Relaxed structures from a DFT study of interstitial H in Sb2S3 (Pnma)

They can include metastable forms and reference structures, such as a clean host or a free molecule. Learned potentials proposed many of the starting structures, and made any amorphous part.

A periodic cell (HS36Sb24, charge -1), relaxed in r2SCAN+rVV10 with forces of up to 0.31 eV/Å left:
61
Lattice="0 0 -11.2231 0 -11.4668 0 -11.522 0 0" pbc="T T T"
Sb -11.409 -10.299 -11.183
Sb -7.628 -10.304 -11.191
S -10.822 -4.492 -10.999
Sb -9.567 -6.918 -10.395
Sb -5.714 -6.948 -10.425
Sb -1.866 -6.942 -10.432
S -1.933 -1.543 -10.273
S -5.803 -1.465 -10.188
S -9.647 -1.359 -10.239
S -9.539 -9.293 -9.41
S -5.724 -9.212 -9.447
S -1.874 -9.193 -9.438
Sb -11.479 -2.558 -8.958
Sb -3.887 -2.559 -8.904
Sb -7.733 -2.522 -8.892
S -11.451 -6.339 -8.658
S -3.8 -6.283 -8.686
S -7.615 -6.234 -8.653
S -7.81 -0.485 -7.455
S -3.856 -0.496 -7.487
S -0.039 -0.481 -7.432
Sb -7.619 -8.277 -7.175
Sb -11.442 -8.37 -7.148
Sb -3.775 -8.308 -7.149
S -5.881 -3.377 -6.798
S -1.92 -3.419 -6.682
S -9.666 -3.418 -6.607
S -9.54 -7.213 -5.898
S -5.687 -7.213 -5.892
S -1.843 -7.209 -5.923
Sb -9.701 -1.132 -5.661
Sb -5.837 -1.143 -5.715
Sb -1.986 -1.139 -5.697
Sb -3.887 -4.544 -4.981
Sb -7.773 -4.511 -4.858
Sb -0.094 -4.483 -4.825
S -3.809 -10.046 -4.556
S -11.501 -10.024 -4.52
S -7.67 -10.041 -4.527
S -3.976 -2.227 -4.149
S -7.69 -2.23 -3.941
S -0.085 -2.217 -3.883
Sb -5.745 -8.961 -3.261
Sb -9.572 -8.921 -3.254
Sb -1.906 -8.932 -3.275
S -5.762 -5.167 -3.19
S -2.087 -5.075 -3.18
S -9.632 -5.171 -3.092
S -5.686 -10.991 -1.763
S -1.87 -10.942 -1.76
S -9.562 -10.949 -1.746
Sb -5.712 -3.205 -1.584
Sb -2.246 -3.013 -1.568
Sb -9.511 -3.237 -1.407
S -7.597 -8.073 -1.021
S -3.781 -8.052 -0.964
S -11.459 -8.021 -0.966
H -0.893 -3.866 -0.812
S -3.922 -4.379 -0.291
S -7.536 -4.315 -0.335
Sb -3.768 -10.349 -0.033

A periodic cell (HS36Sb24, charge -1), relaxed in r2SCAN+rVV10 with forces of up to 0.37 eV/Å left:
61
Lattice="0 0 -11.2231 0 -11.4668 0 -11.522 0 0" pbc="T T T"
Sb -3.768 -10.236 -11.148
Sb -9.649 -6.894 -10.476
Sb -5.804 -6.911 -10.506
Sb -2.007 -6.73 -10.515
S -9.635 -1.453 -10.193
S -1.918 -1.439 -10.217
S -5.833 -1.459 -10.09
S -9.63 -9.17 -9.5
S -5.776 -9.167 -9.48
S -1.919 -9.15 -9.518
Sb -0.048 -2.634 -9.034
Sb -3.775 -2.675 -8.894
S -7.713 -6.275 -8.718
S -3.849 -6.287 -8.711
S -0.003 -6.234 -8.703
Sb -7.714 -2.653 -8.678
S -11.512 -0.575 -7.467
S -3.829 -0.542 -7.505
S -7.745 -0.518 -7.447
Sb -11.517 -8.274 -7.225
Sb -7.675 -8.316 -7.222
Sb -3.799 -8.347 -7.244
S -5.765 -3.417 -6.807
S -9.603 -3.46 -6.654
S -1.929 -3.46 -6.681
S -5.732 -7.254 -5.984
S -9.582 -7.225 -5.934
S -1.92 -7.217 -5.938
Sb -9.666 -1.176 -5.669
Sb -5.734 -1.185 -5.707
Sb -1.932 -1.188 -5.698
Sb -3.726 -4.532 -4.899
Sb -7.745 -4.574 -4.846
Sb -11.449 -4.57 -4.703
S -7.726 -10.083 -4.605
S -3.859 -10.107 -4.588
S -0.034 -10.03 -4.552
S -7.617 -2.263 -4.043
S -3.884 -2.251 -4.022
S -0.031 -2.235 -3.94
H -5.772 -6.4 -3.504
Sb -5.795 -9.061 -3.375
Sb -9.637 -8.907 -3.315
Sb -1.952 -8.943 -3.296
S -1.928 -5.186 -3.1
S -9.542 -5.097 -3.097
S -5.724 -5.092 -3.095
S -5.763 -10.979 -1.752
S -9.598 -10.941 -1.796
S -1.946 -10.945 -1.756
Sb -1.973 -3.22 -1.341
Sb -9.349 -2.782 -1.242
S 0.001 -8.021 -1.09
Sb -6.383 -2.478 -1.111
S -7.678 -8.038 -1.019
S -3.855 -8.002 -0.998
S -0.03 -4.288 -0.252
S -7.764 -4.38 -0.183
Sb -7.702 -10.328 -0.065
S -3.655 -4.418 -0.078
Sb -0.029 -10.249 -0.022

A periodic cell (HS36Sb24, charge +1), relaxed in HSE06:
61
Lattice="0 0 -11.2231 0 -11.4668 0 -11.522 0 0" pbc="T T T"
Sb -3.88 -10.297 -11.221
Sb -0.006 -10.266 -11.172
Sb -9.578 -6.893 -10.514
Sb -1.928 -6.898 -10.514
Sb -5.75 -6.853 -10.355
S -9.616 -1.44 -10.185
S -5.782 -1.433 -10.167
S -1.946 -1.443 -10.184
S -5.769 -9.164 -9.533
S -9.594 -9.123 -9.494
S -1.922 -9.123 -9.488
Sb -7.703 -2.513 -8.931
Sb -3.854 -2.515 -8.93
Sb -0.016 -2.502 -8.928
S -11.515 -6.213 -8.786
S -7.66 -6.281 -8.714
S -3.852 -6.283 -8.712
Sb -11.493 -8.209 -7.357
S -7.691 -0.55 -7.37
S -3.848 -0.551 -7.372
S -0.008 -0.542 -7.389
Sb -7.664 -8.262 -7.133
Sb -3.813 -8.273 -7.139
S -9.605 -3.447 -6.629
S -5.759 -3.434 -6.614
S -1.913 -3.448 -6.631
S -9.603 -7.213 -5.962
S -5.736 -7.183 -5.911
S -1.872 -7.244 -5.95
Sb -9.581 -1.206 -5.682
Sb -1.954 -1.207 -5.683
Sb -5.766 -1.206 -5.612
Sb -11.511 -4.56 -4.857
Sb -7.661 -4.558 -4.88
Sb -3.841 -4.561 -4.88
S -7.688 -9.976 -4.509
S -3.878 -9.984 -4.512
S -0.039 -10.035 -4.454
S -7.683 -2.313 -3.907
S -3.842 -2.315 -3.908
S -0.001 -2.33 -3.868
H -11.51 -11.112 -3.645
Sb -5.779 -8.916 -3.289
Sb -9.484 -8.874 -3.123
Sb -2.076 -8.887 -3.132
S -9.581 -5.204 -3.136
S -5.752 -5.189 -3.142
S -1.924 -5.203 -3.137
S -9.622 -10.921 -1.737
S -5.765 -10.913 -1.74
S -1.918 -10.921 -1.727
Sb -9.586 -3.23 -1.607
Sb -5.745 -3.23 -1.594
Sb -1.902 -3.23 -1.608
S -7.722 -8.068 -1.048
S -3.813 -8.065 -1.027
S -0.002 -8.032 -0.98
S -11.503 -4.286 -0.347
S -7.658 -4.284 -0.332
S -3.826 -4.285 -0.333
Sb -7.656 -10.298 -0.006

A periodic cell (HS36Sb24, charge -1), relaxed in HSE06 with forces of up to 0.15 eV/Å left:
61
Lattice="0 0 -11.2231 0 -11.4668 0 -11.522 0 0" pbc="T T T"
Sb -7.775 -10.332 -11.206
Sb -3.912 -10.277 -11.221
Sb -0.048 -10.282 -11.187
Sb -9.534 -6.954 -10.469
Sb -5.726 -6.939 -10.456
Sb -1.875 -6.893 -10.379
S -9.421 -1.396 -10.352
S -5.765 -1.383 -10.228
S -1.977 -1.459 -10.139
S -9.579 -9.202 -9.483
S -1.895 -9.162 -9.452
S -5.736 -9.159 -9.444
H -1.835 -4.271 -9.442
Sb -0.458 -3.233 -9.257
Sb -7.708 -2.481 -9.081
Sb -3.909 -2.499 -8.978
S -11.453 -6.343 -8.693
S -7.662 -6.282 -8.717
S -3.809 -6.284 -8.691
S -7.684 -0.555 -7.39
S -3.888 -0.534 -7.407
S -11.503 -0.543 -7.348
Sb -3.808 -8.281 -7.179
Sb -7.643 -8.249 -7.172
Sb -11.486 -8.318 -7.09
S -1.941 -3.403 -6.614
S -5.738 -3.46 -6.537
S -9.57 -3.439 -6.542
S -9.56 -7.178 -5.907
S -5.717 -7.185 -5.936
S -1.875 -7.198 -5.917
Sb -1.823 -1.116 -5.762
Sb -5.827 -1.179 -5.696
Sb -9.707 -1.133 -5.707
Sb -11.479 -4.491 -4.858
Sb -7.757 -4.504 -4.845
Sb -3.883 -4.542 -4.85
S -11.513 -9.955 -4.486
S -7.682 -9.986 -4.505
S -3.841 -9.992 -4.516
S -0.026 -2.237 -3.911
S -3.832 -2.361 -3.756
S -7.635 -2.304 -3.822
Sb -5.757 -8.936 -3.253
Sb -9.582 -8.887 -3.231
Sb -1.938 -8.928 -3.236
S -5.744 -5.237 -3.114
S -1.874 -5.198 -3.113
S -9.638 -5.113 -3.089
S -9.606 -10.895 -1.736
S -5.743 -10.923 -1.744
S -1.928 -10.919 -1.723
Sb -5.746 -3.213 -1.7
Sb -2.023 -3.174 -1.741
Sb -9.51 -3.079 -1.493
S -11.511 -8.049 -0.959
S -7.653 -8.043 -0.959
S -3.831 -8.028 -0.951
S -7.669 -4.307 -0.35
S -3.825 -4.241 -0.356
S -11.472 -4.267 -0.349

A periodic cell (HS36Sb24, charge +1), relaxed in DD-RSH-CAM with forces of up to 0.26 eV/Å left:
61
Lattice="0 0 -11.2231 0 -11.4668 0 -11.522 0 0" pbc="T T T"
Sb -3.879 -10.298 -11.22
Sb -0.006 -10.268 -11.171
Sb -9.578 -6.893 -10.515
Sb -1.929 -6.897 -10.515
Sb -5.75 -6.853 -10.356
S -9.617 -1.439 -10.188
S -5.783 -1.431 -10.17
S -1.947 -1.442 -10.187
S -5.769 -9.167 -9.531
S -9.594 -9.126 -9.493
S -1.922 -9.126 -9.485
Sb -7.704 -2.518 -8.931
Sb -3.855 -2.519 -8.931
Sb -0.017 -2.506 -8.929
S -11.515 -6.209 -8.786
S -7.661 -6.278 -8.712
S -3.852 -6.28 -8.709
Sb -11.492 -8.21 -7.361
S -7.691 -0.549 -7.371
S -3.849 -0.55 -7.373
S -0.009 -0.541 -7.39
Sb -7.663 -8.266 -7.131
Sb -3.812 -8.276 -7.136
S -9.605 -3.45 -6.629
S -1.912 -3.452 -6.632
S -5.759 -3.437 -6.614
S -9.604 -7.21 -5.959
S -5.735 -7.179 -5.907
S -1.868 -7.243 -5.945
Sb -9.582 -1.206 -5.681
Sb -1.954 -1.207 -5.682
Sb -5.767 -1.205 -5.611
Sb -11.51 -4.561 -4.858
Sb -7.661 -4.558 -4.881
Sb -3.841 -4.561 -4.881
S -7.689 -9.979 -4.512
S -3.878 -9.987 -4.515
S -0.041 -10.041 -4.457
S -7.684 -2.309 -3.906
S -3.842 -2.312 -3.907
S -0.001 -2.325 -3.867
H -11.509 -11.104 -3.647
Sb -5.78 -8.914 -3.29
Sb -9.488 -8.874 -3.124
Sb -2.073 -8.886 -3.132
S -9.581 -5.205 -3.135
S -5.752 -5.19 -3.14
S -1.923 -5.203 -3.136
S -9.622 -10.925 -1.738
S -5.765 -10.915 -1.742
S -1.918 -10.925 -1.727
Sb -9.585 -3.226 -1.606
Sb -5.744 -3.225 -1.594
Sb -1.901 -3.225 -1.607
S -7.721 -8.064 -1.05
S -3.814 -8.062 -1.028
S -0.002 -8.03 -0.981
S -11.502 -4.287 -0.344
S -7.657 -4.286 -0.329
S -3.826 -4.286 -0.33
Sb -7.657 -10.298 -0.006

A periodic cell (HS36Sb24, charge -1), relaxed in DD-RSH-CAM with forces of up to 0.16 eV/Å left:
61
Lattice="0 0 -11.2231 0 -11.4668 0 -11.522 0 0" pbc="T T T"
Sb -7.773 -10.334 -11.205
Sb -3.91 -10.278 -11.219
Sb -0.047 -10.284 -11.186
Sb -9.535 -6.952 -10.47
Sb -5.726 -6.937 -10.456
Sb -1.875 -6.891 -10.38
S -9.428 -1.397 -10.353
S -5.767 -1.382 -10.231
S -1.971 -1.455 -10.14
S -9.58 -9.204 -9.481
S -1.896 -9.163 -9.451
S -5.736 -9.161 -9.442
H -1.833 -4.269 -9.44
Sb -0.451 -3.233 -9.254
Sb -7.71 -2.485 -9.082
Sb -3.906 -2.502 -8.984
S -11.453 -6.34 -8.691
S -7.662 -6.278 -8.715
S -3.809 -6.282 -8.688
S -7.686 -0.553 -7.392
S -3.889 -0.534 -7.409
S -11.504 -0.543 -7.349
Sb -7.642 -8.251 -7.17
Sb -3.807 -8.283 -7.177
Sb -11.485 -8.321 -7.086
S -1.942 -3.406 -6.614
S -5.739 -3.463 -6.539
S -9.569 -3.44 -6.542
S -9.559 -7.175 -5.903
S -5.716 -7.183 -5.932
S -1.874 -7.196 -5.912
Sb -1.826 -1.116 -5.759
Sb -5.827 -1.178 -5.695
Sb -9.705 -1.131 -5.704
Sb -11.478 -4.493 -4.861
Sb -3.882 -4.545 -4.852
Sb -7.755 -4.508 -4.847
S -11.514 -9.958 -4.491
S -7.684 -9.989 -4.509
S -3.842 -9.995 -4.52
S -0.027 -2.235 -3.911
S -3.833 -2.359 -3.756
S -7.636 -2.302 -3.823
Sb -5.759 -8.935 -3.255
Sb -9.583 -8.886 -3.232
Sb -1.939 -8.927 -3.237
S -5.745 -5.237 -3.113
S -1.874 -5.197 -3.114
S -9.637 -5.114 -3.089
S -9.607 -10.899 -1.738
S -5.743 -10.926 -1.745
S -1.927 -10.922 -1.724
Sb -5.746 -3.207 -1.7
Sb -2.019 -3.17 -1.74
Sb -9.512 -3.076 -1.493
S -11.512 -8.047 -0.961
S -7.653 -8.041 -0.961
S -3.831 -8.026 -0.952
S -11.473 -4.272 -0.351
S -3.824 -4.24 -0.354
S -7.67 -4.306 -0.346
